Simulation summary

Sr3TiFe2O9 (P4/mmm), +1.6% strain along [110], no Poisson relaxation by r²SCAN -> magnetization M 0.53 Bohr magnetons per atom
MoFe4Au (F-43m), -1% equibiaxial strain in (001) by r²SCAN (remark: doubtful) -> magnetization M 1.35 Bohr magnetons per atom
Fe4PtPd2Ni3 (P4mm) by LDA -> magnetization M 1.33 Bohr magnetons per atom
Cr10FeCo (I4/mmm) by r²SCAN (remark: doubtful) -> magnetization M 0.43 Bohr magnetons per atom
MnAu8Cu2 (C2/m), +1.5% equibiaxial strain in (100) by r²SCAN -> magnetization M 0.39 Bohr magnetons per atom
RbMoBr6 (R-3m) by PBEsol -> magnetization M 0.12 Bohr magnetons per atom
Zr2VTe4 (P-1) by r²SCAN -> magnetization M 0.00 Bohr magnetons per atom
L12 PtCo3, -2.4% equibiaxial strain in (110) by r²SCAN -> magnetization M 1.53 Bohr magnetons per atom
IrF4 (Fdd2), -1% equibiaxial strain in (100) by r²SCAN -> magnetization M 0.20 Bohr magnetons per atom
Ba2FePtO6 (Fm-3m), +0.8% equibiaxial strain in (110) by PBEsol+SOC -> magnetization M 0.54 Bohr magnetons per atom
Ge2MnTe4 (R-3m) by LDA -> magnetization M 0.43 Bohr magnetons per atom
Cs2CrClBr5 (I4mm), (001) in-plane biaxial strain of +2.4%, no out-of-plane cell relaxation by AM05 -> magnetization M 0.25 Bohr magnetons per atom
ZrCo5 (F-43m) by PBEsol -> magnetization M 1.08 Bohr magnetons per atom
MgMnMo2O8 (P2), +1% equibiaxial strain in (010) by HSE06 -> magnetization M 0.42 Bohr magnetons per atom
In2PbFeCl6 (R-3), -1.6% [11-20] uniaxial strain by PBEsol -> magnetization M 0.40 Bohr magnetons per atom
Ti8Co7Ir (I4/mmm), under 12 GPa by r²SCAN -> magnetization M 0.44 Bohr magnetons per atom
Mn2CoSi3 (Cmmm) by r²SCAN (remark: not the ground state) -> magnetization M 0.79 Bohr magnetons per atom
Dy3Ag3Si2Ge (P-62m) by PBEsol+U -> magnetization M 1.68 Bohr magnetons per atom
Mn3PtPdNi7 (Pmmm), under 1.5 GPa by WC -> magnetization M 1.19 Bohr magnetons per atom
FePdPt2Ni4 (P-4m2), under 3 GPa by PBEsol -> magnetization M 0.82 Bohr magnetons per atom
CsScMnCl6 (P312), in the unit cell of CsScMnBr6 by r²SCAN -> magnetization M 0.56 Bohr magnetons per atom
VMoS2Se2 (R3m), -2.4% equibiaxial strain in (0001) by r²SCAN+D3(BJ) -> magnetization M 0.15 Bohr magnetons per atom
TaIrCo4 (F-43m) by LDA -> magnetization M 0.57 Bohr magnetons per atom
Ta2MnPt9 (P4/mmm), on the lattice of Zr2MnPt9 by r²SCAN -> magnetization M 0.41 Bohr magnetons per atom
KFeO6Cl (P312), under 5 GPa by LDA -> magnetization M 0.22 Bohr magnetons per atom
FeCo2Ga (Fm-3m) by BEEF-vdW -> magnetization M 1.26 Bohr magnetons per atom; vs experiment: saturation moment per atom 1.292 μB
DyAgCu4 (F-43m), (111) in-plane biaxial strain of +2%, no out-of-plane cell relaxation by HSE06 (remark: doubtful: the cells may be in different spin or electronic states, so their differences needn't come from the stated change) -> magnetization M 0.92 Bohr magnetons per atom; vs experiment: unstrained DyAgCu4 (AuBe5 type, F-43m): saturation moment per atom 1.47 μB (polycrystal, 4.2 K, extrapolated to infinite field, Faraday magnetization)
Hf4FeCu3 (P4/mmm) by r²SCAN -> magnetization M 0.23 Bohr magnetons per atom
LaMnIn5 (P4/mmm) by r²SCAN+SOC (remark: doubtful: the run may have ended in a false, metastable or unconverged electronic or spin state) -> magnetization M 0.47 Bohr magnetons per atom
AlB2-type MnB2 (P6/mmm) by TM (remark: not the ground state) -> magnetization M 0.60 Bohr magnetons per atom; vs experiment: saturation moment per atom 0.0633 μB (AlB2 type)
FrCsMnF5 (Pmmm), in the unit cell of FrRbMnF5 by HSE06 -> magnetization M 0.00 Bohr magnetons per atom
ErZn5 (P6/mmm) by BEEF-vdW -> magnetization M 0.42 Bohr magnetons per atom